Computed values

Within r2SCAN, YCuGa [Imm2] is found to have a calculated electronic band gap of 0.0 eV.
Within HSE06, wolframite-type MnMoO4 is found to have a calculated electronic band gap of 2.8 eV.
HoO(OH) [R3m] was studied in HSE06 (remark: 4f levels left out), where its calculated electronic band gap equals 6.3 eV.
Li5MgPbBi [R3m] was studied in HSE06, where its calculated electronic band gap equals 0.1 eV.
Cs2AsBrCl4 [I4mm] was studied in DD-RSH-CAM with spin-orbit coupling, where its calculated electronic band gap equals 5.5 eV.
Within HSE06, LiBF4 [I41/amd] is found to have a calculated electronic band gap of 11.2 eV.
KCaBi [P4/nmm] was studied in DD-r2SCANH with spin-orbit coupling, where its calculated electronic band gap equals 1.8 eV.
Within DD-r2SCANH with spin-orbit coupling, BaY2F8 [C2/m] is found to have a calculated electronic band gap of 12.5 eV.
ordered Mg0.8Zn0.2O [C2/m] was studied in GW (G₀W₀@r2SCAN), where its calculated electronic band gap equals 6.5 eV.
Within HSE06, Lu2(CN2)3 [R32] is found to have a calculated electronic band gap of 4.9 eV.
Within HSE06, Ba2MgCoO6 [Fm-3m] is found to have a calculated electronic band gap of 0.1 eV.
NdCuS2 [P21/c] was studied in HSE06 (remark: 4f levels left out), where its calculated electronic band gap equals 2.1 eV.
MgHPO4 [P21] was studied in DD-r2SCANH, where its calculated electronic band gap equals 10.1 eV.
Within r2SCAN+U, TbMnO3 [Pnma] (remark: 4f levels left out) is found to have a calculated electronic band gap of 0.5 eV. Experiment gives it a smallest direct gap of 1.7 eV (single crystal, 295 K, ellipsometry).
Eu2In [Pnma] was studied in PBE, where its calculated electronic band gap equals 0.0 eV.
Within HSEsol, Cu2ZnB2S5 [P1] is found to have a calculated electronic band gap of 2.7 eV.